DFT results

rev-vdW-DF2 gives BiSbSeTe2 in P2/m, monoclinic a formation energy of -0.2 eV/atom.
PBEsol+D3 gives ordered Mg0.25Cd0.75S in P21/m, monoclinic (remark: doubtful: it includes the strain energy of another functional's geometry) a formation energy of -0.9 eV/atom.
PBE gives ordered CdTe0.25S0.75 in Pm-3m, cubic (remark: doubtful: it includes the strain energy of another functional's geometry) a formation energy of -0.4 eV/atom.
r2SCAN predicts that SnPb2SiCGe3 in Amm2, orthorhombic has a formation energy of 0.5 eV/atom.
PBE gives Mg3SiGe2N6 in P31m, trigonal a formation energy of -0.6 eV/atom.
PET-OMAD-S+D3(BJ) (machine-learned potential) gives ordered SnS0.75Se1.25 in Pm, monoclinic a formation energy of -0.4 eV/atom.
MACE-MPA-0+D3(BJ) (machine-learned potential) predicts that beta-InSe in P63/mmc, hexagonal has a formation energy of -0.5 eV/atom. Experiment gives InSe (R3m) a formation enthalpy of -118 kJ/mol (at 298 K).
LDA gives ordered In0.5Ga1.5O3 in R3, rhombohedral a formation energy of -2.1 eV/atom.
PBE gives TaNb2WO8 in Cmm2 (remark: doubtful: it includes the strain energy of another functional's geometry) a formation energy of -2.4 eV/atom.
r2SCAN predicts that RuSeTe in Pmn21 (remark: doubtful: it includes the strain energy of another functional's geometry) has a formation energy of -0.4 eV/atom.
r²SCAN+D3(BJ) predicts that ordered HfSnS1.5Te0.5Se2 in Pm, monoclinic has a formation energy of -1.0 eV/atom.
PBE predicts that Cs3CuO in P63/mmc, hexagonal (remark: doubtful: it includes the strain energy of another functional's geometry) has a formation energy of -0.4 eV/atom.